Simulation summary

GGA-PBE predicts that Pt3CoGe2Si2 (Pm) has a volume per atom of 15 Å^3/atom.
GGA-PBE predicts that AlIn2P3 (P3m1, trigonal) (under biaxial strain of +2% in the (11-20) plane) (remark: doubtful) has an average ε_∞ of 10.53 and a long-wavelength refractive index n_∞ averaged over polarisation directions of 3.246.
HSE predicts that BN (F-43m) has a calculated energy band gap of 5.8 eV. Experimentally, it has a band gap of 6.5 eV (cubic, 300 K).
PET-MAD-S 1.6 (machine-learned potential) predicts that ZrTiO4 (zirconium titanate) (Cmmm, orthorhombic) (under biaxial strain of +2% in the (001) plane) has an E(ε) − E(0) of 10.04 meV atom⁻¹ and a mean in-plane normal stress in the tension-positive convention of 6.704 GPa.
PET-MAD-S 1.6 (machine-learned potential) predicts that BaClGe2Hf (Cc, monoclinic) (uniaxially strained by +2.4% along [100], zero transverse strain) has an E(ε) − E(0) of 3.135 meV atom⁻¹ and a uniaxial stress (tension positive) of 1.584 GPa.
PET-OMat-S (machine-learned potential) gives In2N5Sc2Y (R-3m, rhombohedral) an enthalpy of formation of -1.0 eV/atom.
GGA-PBE predicts that HfMn2O6Ti (R3, rhombohedral) (under biaxial strain of +1% in the (0001) plane) has a highest spin moment of any atom of 3.787 μB.
rSCAN predicts that AlInN4ScY (Cm, monoclinic) (uniaxially strained by +2.4% along [001], zero transverse strain) has an effective mass of electrons of 0.46 m_0.
GGA-PBEsol gives HfSi4Ti2Zr (Pm, monoclinic) (-1.5% [010] uniaxial strain) (remark: doubtful: the k-mesh, or the interpolation on it, may be too coarse) a D(E) averaged from about 0.2 eV below to about 0.2 eV above E_F of 0.311 states/eV per atom.
MACE-MPA-0 (machine-learned potential) gives AuLi2P (P63/mmc, hexagonal) (under biaxial strain of +2.4% in the (0001) plane) a volume per atom of 16 Å^3/atom.
GW (G0W0@PBE) gives Al4AsP3 (P-43m, cubic) (under biaxial strain of +1.5% in the (111) plane) a calculated energy band gap of 1.8 eV.
HSE gives a 2D slab of VSe2 (vanadium(IV) selenide) (fixed MoSe2 cell) an EA of 5.1 eV.
optB88-vdW gives CN2NbTa2 (Cm, monoclinic) (Cm-type order, 67% pairs of dissimilar atoms) a calculated energy band gap of 0.0 eV.
GGA-PBE gives BiHf2KO6 (Pmm2, orthorhombic) (-3% [010] uniaxial strain) (remark: doubtful) a hole effective mass m_h* harmonically averaged over directions of 1.761 m_0.
optB86b-vdW gives CuScSe4Zn2 (I-42m, tetragonal) ((001) plane strained biaxially by -3%, remaining dimensions unchanged) a calculated energy band gap of 1.3 eV.
GGA-PBE predicts that hexagonal tungstia (P6/mmm, hexagonal) has a ρ of 6.251 g cm⁻³, an average nearest-neighbor distance ⟨d_NN⟩ of 1.919 Å, a unit cell dimension a of 7.459 Å, a c-axis lattice parameter of 3.834 Å and a minimum pair distance r_min around W sites of 1.917 Å. Experimentally, WO3 (P6/mmm) has a = 7.298, c = 3.899 Å (powder, diffraction). Experimentally, WO3 (P21/c) has a density of 7.16 g/cm³ (specific gravity).